Calculated properties

Crystal & Space group & Case & Functional & Remark & Result & lab value \\
\hline
HfZrV₂N₄ & Cmmm, no. 65 & keeping the HfZrTi₂N₄ lattice & GGA-PBEsol & - & average DOS within approximately ±0.2 eV of the Fermi level 0.752 states/eV per atom; spin polarization near EF 43.67 %; maximum atom-resolved spin moment 0.928 μB & - \\
AlB2-type MgB2 & P6/mmm & - & CHGNet 0.3.0 (machine-learned potential) & - & V/N 9.6 Å3/atom & volume = 9.68 Å³/atom (diffraction) \\
CsCl-type MgPd & Pm-3m, no. 221 & - & EAM (force field) & - & V/N 17.9 Å3/atom & volume = 15.78 Å³/atom (diffraction) \\
GeSi₃ & R3m, no. 160 & - & PET-OMAD-S (machine-learned potential) & without LO-TO splitting & maximum zone-center phonon frequency (no LO-TO splitting) 488 cm^-1 & Si0.75Ge0.25 (diamond-type random alloy, Fd-3m): highest zone-centre phonon = 502 cm⁻¹ (film, 300 K, Raman scattering) \\
hcp cadmium & - & - & GGA-PBEsol & - & lowest ω_opt(Γ) (< 0 if imaginary) 39.54 cm^-1; 300 K lattice-scattering resistivity in the basal plane 7.315 μΩ cm; phonon contribution to the c-axis resistivity at 300 K 8.978 μΩ cm; λe-ph 0.430; mean free path of electrons at 300 K 16.30 nm & resistivity = 6.8 μΩ cm (hexagonal, single crystal, in the basal plane, 293 K), resistivity = 7.79 μΩ cm (single crystal, along c, at normal temperature), electron–phonon coupling constant = 0.38 (by McMillan's formula, inverted McMillan formula from Tc and the Debye temperature) \\
lithium cyanamide & I4/mmm, no. 139 & - & GGA-PBEsol & - & V/N 11.7 Å3/atom & volume = 11.78 Å³/atom (diffraction) \\
cubic perovskite lithium barium fluoride & - & +2% [001] uniaxial strain & HSE06@PBE & - & calculated VBM–CBM gap 8.73 eV & unstrained LiBaF3 (Pm-3m): optical gap = 10.08 eV (single crystal, VUV absorption edge) \\
D022 titanium trialuminide & I4/mmm, no. 139 & ε_biax = +0.75% in the (001) plane & GGA-PBEsol & - & resistivity ρ at 300 K 10.7 μΩ cm & TiAl3 (I4/mmm): resistivity = 20 μΩ cm (film, approximate value) \\
diyttrium carbide electride & - & - & DFT-LDA & - & average DOS within approximately ±0.2 eV of the Fermi level 0.930 states/eV per atom; mean magnitude of the group velocity on the Fermi surface 2.360 10⁵ m/s; intraband plasma frequency ωp (isotropic average) 2.789 eV; in-plane Drude plasma frequency 3.082 eV; ħω_p,c 2.083 eV; direction-averaged ρλ 16.72 10⁻¹⁶ Ω m² & - \\
NbZr2TiN4 & P4/mmm & - & PET-OMat-S (machine-learned potential) & - & lowest ω_opt(Γ) (< 0 if imaginary) 102.1 cm^-1 & - \\
BaAlSiH & P3m1 & -0.8% uniaxial strain along [0001] & GGA-PBEsol & - & elastic stiffness constant C33 64.64 GPa; elastic stiffness constant C44 45.90 GPa; strain-induced change in total energy 0.252 meV per atom; axial stress under uniaxial loading (tensile positive) -0.444 GPa; isotropic Poisson ratio (VRH) 0.193; polycrystalline longitudinal elastic wave velocity vl 5.271 km s⁻¹ & - \\
InAl₂P₂As & I-4m2, no. 119 & - & GGA-PBEsol & - & bulk modulus B0 75 GPa & - \\
ScGaN₂ & P3m1, no. 156 & at 10 GPa & GGA-PBEsol & - & lattice constant a 3.316 Å; c-axis lattice parameter 5.065 Å; density ρ 4.912 g cm⁻³; ⟨dNN⟩ 1.950 Å; shortest Ga–X distance (X in the first shell) 1.915 Å; d_max from Ga to its first coordination shell 1.975 Å & - \\
TiTaGe₂ & P4/mmm, no. 123 & - & DFT-LDA & - & average DOS within approximately ±0.2 eV of the Fermi level 0.764 states/eV per atom & - \\
CdZn₂SeTe₂ & I-4m2, no. 119 & - & GGA-PBEsol & - & formation energy -0.44 eV/atom & - \\
antifluorite rubidium telluride & Fm-3m, no. 225 & - & PBE0@PBE & - & calculated VBM–CBM gap 3.40 eV & Rb2Te (phase not stated): band gap = 3.3 eV \\